{"compound": "ordered Cd0.75Zn0.25S0.75Te0.25", "space_group": "P3m1", "method": "GGA-PBEsol", "formation energy [eV/atom]": -0.55}
{"compound": "ordered Y2Hf0.5Zr0.5N3", "space_group": "C2/m", "system": "-1.2% biaxial strain in the (001) plane", "method": "r²SCAN", "remark": "without LO-TO splitting", "top zone-centre optical mode [cm⁻¹]": 587}
{"compound": "AgMgSn2", "space_group": "P4/mmm", "method": "HSE", "remark": "doubtful: it includes the strain energy of another functional's geometry", "formation energy [eV/atom]": -0.01}
{"compound": "IrRbS2", "space_group": "R3m", "method": "r²SCAN", "remark": "without LO-TO splitting", "top zone-centre optical mode [cm⁻¹]": 347}
{"compound": "ordered Cs1.5K0.5AuAs0.5P0.5", "space_group": "Pm", "system": "-1% biaxial strain in the (001) plane", "method": "GGA-PBEsol", "cell volume per atom [Å³ per atom]": 32.7}
{"compound": "InPt4Sr", "space_group": "F-43m", "method": "GGA-PBEsol", "near-Fermi-level density of states (DOS, window half-width ≈ 0.2 eV) [states/eV per atom]": 0.342, "G_Hill [GPa]": 56.29, "Hill-averaged Young's modulus [GPa]": 150.8, "single-crystal elastic constant C11 [GPa]": 216.0, "single-crystal elastic constant C12 [GPa]": 126.2, "single-crystal elastic constant C44 [GPa]": 65.46}
{"compound": "O4WZn", "space_group": "P2/c", "system": "+2.4% uniaxial strain along [001]", "method": "LDA", "cell volume per atom [Å³ per atom]": 10.7, "experimental value": "unstrained O4WZn (P2/c): volume = 11.03 Å³/atom (diffraction)"}
{"compound": "Ge4TaV4Zr3", "space_group": "I4mm", "method": "LDA", "remark": "doubtful: it includes the strain energy of another functional's geometry", "formation energy [eV/atom]": -0.65}
{"compound": "Hf2S3Se3Ti", "space_group": "P1", "method": "r2SCAN+D3(BJ)", "remark": "without LO-TO splitting", "top zone-centre optical mode [cm⁻¹]": 321}
{"compound": "C2MoTa3Zn2", "space_group": "P3m1", "method": "r²SCAN", "mass per unit volume [g/cm3]": 11.77, "⟨d_NN⟩ [Å]": 2.310, "cell parameter a [Å]": 3.100, "c-axis lattice parameter [Å]": 13.46, "average of the 12 shortest interatomic distances from the Zn site [Å]": 2.959}
{"compound": "BaTa2As2O11", "space_group": "R-3m", "method": "GGA-PBEsol", "cell volume per atom [Å³ per atom]": 15.5}
{"compound": "AgHgPSe4", "space_group": "Pc", "method": "HSE", "calculated energy band gap [eV]": 1.83}
{"compound": "MgPdTiZr", "space_group": "Cmm2", "method": "GGA-PBEsol", "remark": "doubtful: it relaxed to a cell whose proportions differ from the given one's by over 8%", "near-Fermi-level density of states (DOS, window half-width ≈ 0.4 eV) [states/eV per atom]": 0.698, "largest normal-mode wavenumber at the simulation cell's Brillouin-zone center [cm⁻¹]": 270.2}
{"compound": "InS3Sb", "space_group": "Cmc2_1", "method": "HSE06+D3(BJ)", "calculated direct gap E_g,dir [eV]": 1.757, "m_h* (harmonic average over directions) [m0]": 0.490}
{"compound": "Ti2RuSi2", "space_group": "Immm", "system": "+1.6% biaxial strain in the (001) plane", "method": "r²SCAN", "near-Fermi-level density of states (DOS, window half-width ≈ 0.2 eV) [states/eV per atom]": 0.673, "strain energy E_s [meV per atom]": 10.39, "average of the two in-plane principal stresses (tension taken as positive) [GPa]": 6.798}
{"compound": "ordered La3CuSi0.5Ge0.5Se7", "space_group": "P3", "method": "GGA-PBEsol", "m_h* (harmonic average over directions) [m0]": 0.777, "G_Hill [GPa]": 29.68, "Hill-averaged Young's modulus [GPa]": 75.95, "largest normal-mode wavenumber at the simulation cell's Brillouin-zone center [cm⁻¹]": 427.0, "ΔH_mix relative to La3CuSiSe7 (P63) and La3CuGeSe7 (P63) [meV per atom]": 0.139, "Voigt-Reuss-Hill Poisson ratio ν_VRH": 0.280}
{"compound": "AgCdLaP2", "space_group": "P3m1", "method": "PET-OMat-S (machine-learned potential)", "formation energy [eV/atom]": -0.72}
{"compound": "NbTaTi", "space_group": "I4mm", "method": "r²SCAN", "cell volume per atom [Å³ per atom]": 17.7}
{"compound": "AgTeTl", "space_group": "Pnma", "system": "+0.8% biaxial strain in the (001) plane", "method": "HSE", "longest Te bond length in the first coordination shell [Å]": 3.110, "ε_⊥ (normal to the (001) plane) [%]": -1.083}
{"compound": "BaPdTe", "space_group": "P-6m2", "method": "PET-MAD-S 1.6 (machine-learned potential)", "remark": "without LO-TO splitting", "top zone-centre optical mode [cm⁻¹]": 159}
{"compound": "BaSrPF", "space_group": "P4/nmm", "method": "GGA-PBEsol", "cell volume per atom [Å³ per atom]": 26.7}
{"compound": "GeSi9Sn2", "space_group": "P3m1", "system": "+2.4% uniaxial strain along [0001]", "method": "r²SCAN", "cell volume per atom [Å³ per atom]": 22.9}
{"compound": "BaSn2Te3", "space_group": "P-3m1", "method": "rVV10+SOC", "formation energy [eV/atom]": -0.76}
{"compound": "Ga5InSe3Te3", "space_group": "Cm", "method": "PET-OMAD-S+D3(BJ) (machine-learned potential)", "formation energy [eV/atom]": -0.36}
{"compound": "AlGa2Rh3", "space_group": "P4/mmm", "system": "on the lattice of Co3Ga2Al", "method": "r²SCAN", "remark": "without LO-TO splitting", "top zone-centre optical mode [cm⁻¹]": 458}
{"compound": "Al2LaPt5", "space_group": "I4/mmm", "method": "PET-OMat-S (machine-learned potential)", "wavenumber of the lowest-lying optical phonon at the Brillouin zone centre (negative if imaginary) [cm⁻¹]": 60.82}
{"compound": "CaO6Ta2", "space_group": "P4/mmm", "method": "LDA", "remark": "without LO-TO splitting", "top zone-centre optical mode [cm⁻¹]": 935}
{"compound": "Zr2WIn", "space_group": "P4/mmm", "method": "GGA-PBEsol", "mean ρ_0 × λ over crystal directions [10⁻¹⁶ Ω m²]": 14.46, "product of resistivity and electron mean free path in the ab plane [10⁻¹⁶ Ω m²]": 12.66, "ρ × λ parallel to the c axis [10⁻¹⁶ Ω m²]": 20.20, "Voigt-Reuss-Hill Poisson ratio ν_VRH": 0.323, "longitudinal sound velocity v_l (polycrystalline) [km s⁻¹]": 4.489, "transverse sound velocity v_t of the polycrystalline aggregate [km s⁻¹]": 2.297}
{"compound": "CoMn", "space_group": "Pmma", "system": "at 4 GPa", "method": "SOGGA", "remark": "without LO-TO splitting", "top zone-centre optical mode [cm⁻¹]": 340}
{"compound": "InZr3", "space_group": "I4/mmm", "method": "HSE", "calculated energy band gap [eV]": 0.00}
{"compound": "BiSbSe3", "space_group": "R3m", "system": "at 3 GPa", "method": "PET-OMat-S+D3(BJ) (machine-learned potential)", "wavenumber of the lowest-lying optical phonon at the Brillouin zone centre (negative if imaginary) [cm⁻¹]": 51.88}
{"compound": "ordered Mg0.4Cd0.6S0.8Se0.2", "space_group": "R3m", "method": "HSE", "cell parameter a [Å]": 4.135, "c-axis lattice parameter [Å]": 50.71, "mass per unit volume [g/cm3]": 3.934, "⟨d_NN⟩ [Å]": 2.512, "shortest S–neighbor distance in the first coordination shell [Å]": 2.450, "longest S bond length in the first coordination shell [Å]": 2.553}